Calculated properties

We ran r²SCAN on KMgNiO6I [No. 149] (+1.2% biaxial strain in the (0001) plane) and found that its largest single-site spin moment (m_max) is 1.652 Bohr magnetons, its total energy per atom referenced to zero strain is 3.167 meV atom⁻¹ and its average in-plane stress (σ_xx + σ_yy)/2 (tensile > 0) is 3.076 GPa. When NiPt [No. 156] (spins alternating (11-20) planes) is calculated with GGA-PBE, the largest single-site spin moment (m_max) is 0.605 Bohr magnetons and the total energy relative to the FM-initialised calculation is 58.67 meV per Ni atom. Experiment gives Ni0.5Pt0.5 (alloy, Fm-3m) an ordered moment of 0.28 μB (for Ni, magnetic diffuse neutron scattering). We ran r²SCAN on schafarzikite-type NiSb2O4 (remark: not the ground state) and found that its largest single-site spin moment (m_max) is 1.661 Bohr magnetons. When NiNb2O6 [No. 2] (on the lattice of NiV2O6) is calculated with HSE, the largest single-site spin moment (m_max) is 1.633 Bohr magnetons.